Calculated properties

When Al2GaNAs2 in P3m1 is calculated with PBE+D3(BJ) (remark: doubtful: it includes the strain energy of another functional's geometry), the energy of formation is -0.24 eV/atom. When Cd3Hg2S3Se2 in #160 is calculated with DFT (PBE), the energy of formation is -0.45 eV/atom. We ran PET-OMat-S (machine-learned potential) on AgGaAl in #166 and found that its energy of formation is 0.01 eV/atom. We ran DFT (PBEsol) on CuSnO3 in R32 and found that its energy of formation is -1.16 eV/atom. We ran DFT (PBE) on Co2FeAl in #63 (remark: doubtful: it includes the strain energy of another functional's geometry) and found that its energy of formation is -0.33 eV/atom. Measurements on Co2FeAl (alloy, Pm-3m) find a formation enthalpy of -90 kJ/mol (298 K, high-temperature direct synthesis calorimetry). When Sn2SSe2Te in #156 is calculated with PBE+D3(BJ), the energy of formation is -0.18 eV/atom. We ran DFT (PBE) on KYZr2O6 in Amm2 and found that its energy of formation is -3.12 eV/atom. When HfZr2TiN4 in Imm2 is calculated with PET-MAD-S 1.6 (machine-learned potential), the energy of formation is -1.91 eV/atom. We ran MACE-MPA-0 (machine-learned potential) on Ag3YBr6 in Fm-3m and found that its energy of formation is -0.75 eV/atom. When MoTiCN in P4/mmm is calculated with PET-OMat-S (machine-learned potential), the energy of formation is -0.65 eV/atom. We ran RPBE on scandium tantalate (ScTaO4) in #14 (remark: doubtful: it includes the strain energy of another functional's geometry) and found that its energy of formation is -3.03 eV/atom. When calcium digermanide (CaGe2) in #164 is calculated with r2SCAN meta-GGA, the energy of formation is -0.53 eV/atom. We ran MACE-MPA-0 (machine-learned potential) on PtCoGeSi in #31 and found that its energy of formation is -0.47 eV/atom. When V2CrFe in P4/mmm is calculated with TPSS (remark: doubtful: it includes the strain energy of another functional's geometry), the energy of formation is -0.16 eV/atom. We ran PET-OMat-S (machine-learned potential) on Ti2HfCN2 in #156 and found that its energy of formation is -1.50 eV/atom. We ran MACE-MPA-0+D3(BJ) (machine-learned potential) on BaYbPI in #160 and found that its energy of formation is -1.64 eV/atom. We ran PET-OMat-S (machine-learned potential) on Ge2Sc2Te5 in #164 (P-3m1 ordering, 0% unlike pairs) (remark: doubtful: it includes the strain energy of another functional's geometry) and found that its energy of formation is -0.60 eV/atom. We ran MACE-MPA-0+D3(BJ) (machine-learned potential) on HfSi5N8 in #166 and found that its energy of formation is -1.09 eV/atom. When Mo2Co3Ni3 in Pmmm is calculated with MACE-MPA-0 (machine-learned potential), the energy of formation is 0.02 eV/atom. We ran MS2 on Pt2GeSi in #99 and found that its energy of formation is -0.45 eV/atom. We ran DFT (PBEsol) on TaNbO4 in #65 and found that its energy of formation is -2.67 eV/atom. We ran PET-MAD-S 1.6 (machine-learned potential) on W2GeSi in P-6m2 and found that its energy of formation is 0.08 eV/atom. When Nb3AsP2 in #9 is calculated with LAK (remark: doubtful: it includes the strain energy of another functional's geometry), the energy of formation is -0.92 eV/atom. We ran r2SCAN meta-GGA on HZO (HfZrO4) in #115 (remark: doubtful: it includes the strain energy of another functional's geometry) and found that its energy of formation is -3.82 eV/atom.